Q: What does PBEsol give for PtGeO (Pca2$_1$, orthorhombic)?
A: The average electron effective mass is 0.28 mₑ.

Task: estimate the r2SCAN+rVV10 result for NTe (Cmcm).
Answer: mean atomic volume 18.8 Å^3/atom

Task: estimate the r2SCAN+D3(BJ) result for C$_8$H$_4$Cl$_2$N$_2$ (C2/c, monoclinic) (remark: without LO-TO splitting).
Answer: highest phonon wavenumber at q = 0 (without LO–TO splitting) 3193 cm-1

Q: What does PBEsol give for RbIF (I4/mmm, tetragonal) (constrained to the CsIF lattice)?
A: The C11 is 16.97 GPa, the C12 is -0.69 GPa, the C13 is 8.21 GPa, the C33 is 46.52 GPa and the C44 is -0.59 GPa.

Task: estimate the HSE06 result for W$_2$Co$_3$Cu (R$\bar{3}$m, rhombohedral) (constrained to the Nb$_2$Co$_3$Cu lattice).
Answer: net magnetization 1.21 μB per atom

Task: estimate the MGGAC result for YHfPt$_6$ (P4/mmm, tetragonal).
Answer: density of electronic states g(E) within roughly 0.2 eV on either side of the Fermi level 0.403 states/eV per atom

Task: estimate the PBEsol result for L10 NiPt (P4/mmm) (+2.4% biaxial strain in the (100) plane, other dimensions held).
Answer: net magnetization 0.52 μB per atom
When unstrained NiPt (disordered, Fm-3m) is measured, the saturation moment per atom is 0.25 μB (disordered, vibrating sample magnetometer).

Task: estimate the r2SCAN result for Sc$_8$BiSbTe$_6$ (Fmm2, orthorhombic) (-2% [010] uniaxial strain).
Answer: lattice parameter a 8.485 Å, cell parameter along the b axis 13.34 Å, unit cell dimension c 14.68 Å, crystal density 5.820 g/cm^3, average nearest-neighbor distance ⟨d$_{NN}$⟩ 2.939 Å and shortest bond length from Bi to its first coordination sphere 2.968 Å

Task: estimate the HSE06 result for Y$_5$ScNi$_2$Zn$_4$ (C2/m, monoclinic) (biaxially strained by +3% in the (001) plane).
Answer: mean atomic volume 21.9 Å^3/atom

Task: estimate the HSE06 result for Ni5Al4Ge (P4/mmm).
Answer: lowest q = 0 optical phonon frequency ν$_{opt}$ (minus sign if imaginary) 49.37 cm-1

Q: What does MACE-MPA-0 (machine-learned potential) give for Ti$_2$MnPt$_2$CuAl$_2$ (P$\bar{4}$m2, tetragonal)?
A: The mean atomic volume is 14.2 Å^3/atom.

Task: estimate the PBEsol result for La$_2$Rh$_4$FeBi$_3$ (P$\bar{4}$m2, tetragonal) (remark: not the ground state).
Answer: formation energy -0.41 eV atom⁻¹

Task: estimate the r2SCAN result for Mn$_2$Co$_3$Au$_3$ (Pmmm, orthorhombic) (constrained to the Mn$_2$Pd$_3$Au$_3$ lattice).
Answer: computed energy band gap 0.00 eV

Q: What does PBEsol+U+D4 give for Mg$_2$SrUO$_6$ (R$\bar{3}$, rhombohedral)?
A: The mean atomic volume is 13.7 Å^3/atom.

Q: What does r2SCANh give for CdHgZn$_2$Te$_4$ (Pm, monoclinic) (biaxially strained by +2.4% in the (001) plane)?
A: The computed energy band gap is 1.06 eV.

Task: estimate the LDA result for HfZrMn$_4$ (F$\bar{4}$3m, cubic) (parallel spin configuration).
Answer: mean atomic volume 13.3 Å^3/atom

Q: What does PET-OMAD-S+D3(BJ) (machine-learned potential) give for C$_6$H$_{16}$Al$_2$Cl$_4$N$_2$ (P$\bar{1}$, triclinic) (pressure: 0.5 GPa)?
A: The mean atomic volume is 10.3 Å^3/atom.

Task: estimate the HSE06 result for MgSr (Pm$\bar{3}$m, cubic).
Answer: mean atomic volume 37.5 Å^3/atom

Q: What does r2SCAN give for Cs$_2$VF$_2$I$_4$ (I4/mmm, tetragonal)?
A: The formation energy is -1.94 eV atom⁻¹.

Task: estimate the PBEsol result for Ag5SbS4 (C2/m).
Answer: mean atomic volume 19.2 Å^3/atom
When Ag5SbS4 (Cmc21) is measured, the volume is 20.87 Å³/atom (diffraction).

Task: estimate the PBEsol result for Ir2B3 (P63/mmc) (on the lattice of Co2B3).
Answer: density of electronic states g(E) within roughly 0.2 eV on either side of the Fermi level 0.246 states/eV per atom

Task: estimate the r2SCAN result for Mn$_3$NbZn$_8$ (P3m1, trigonal) (constrained to the Ti$_3$NbZn$_8$ lattice).
Answer: computed energy band gap 0.00 eV

Task: estimate the PBEsol result for SrPd5Ge2 (Immm) (+1.2% biaxial strain in the (001) plane).
Answer: mean atomic volume 17.6 Å^3/atom

Q: What does HSE06 give for TiNbC (P3m1) (P3m1 order with 50% unlike pairs) (remark: doubtful: it includes the strain energy of another functional's geometry)?
A: The energy per atom referenced to the P$\bar{3}$m1-ordered phase with 12% unlike pairs is 19.57 meV/atom.

Q: What does N12 give for Ru$_4$Co$_2$PdNi (Amm2, orthorhombic) (remark: doubtful: it includes the strain energy of another functional's geometry)?
A: The formation energy is 0.18 eV atom⁻¹.

Task: estimate the HSE06+D3(BJ) result for Ti$_4$S$_5$Se$_2$Te (P3m1, trigonal) (constrained to the Mo$_4$S$_5$Se$_2$Te lattice).
Answer: computed energy band gap 0.00 eV

Q: What does PET-MAD-S 1.6 (machine-learned potential) give for a sheet of MgCl2 (+0.5% biaxial strain in its plane) (remark: without LO-TO splitting)?
A: The highest phonon wavenumber at q = 0 (without LO–TO splitting) is 386 cm-1.

Task: estimate the Stillinger-Weber (force field) result for HgZnSeTe (Cc).
Answer: mean atomic volume 28.0 Å^3/atom

Task: estimate the r2SCAN+rVV10 result for MnPdSeS$_3$ (Cm, monoclinic) (constrained to the MnNiSeS$_3$ lattice).
Answer: net magnetization 0.48 μB per atom

Task: estimate the SCAN result for SrNiSn$_3$ (I4mm, tetragonal).
Answer: density of electronic states g(E) within roughly 0.2 eV on either side of the Fermi level 0.336 states/eV per atom

Task: estimate the RS-DDH result for Mg2PN3 (Cmc21).
Answer: computed minimum vertical band gap 6.492 eV and median energy of optical transitions 11.52 eV

Q: What does PBEsol give for Pt5Zn (P4/mmm)?
A: The density of electronic states g(E) within roughly 0.2 eV on either side of the Fermi level is 1.257 states/eV per atom.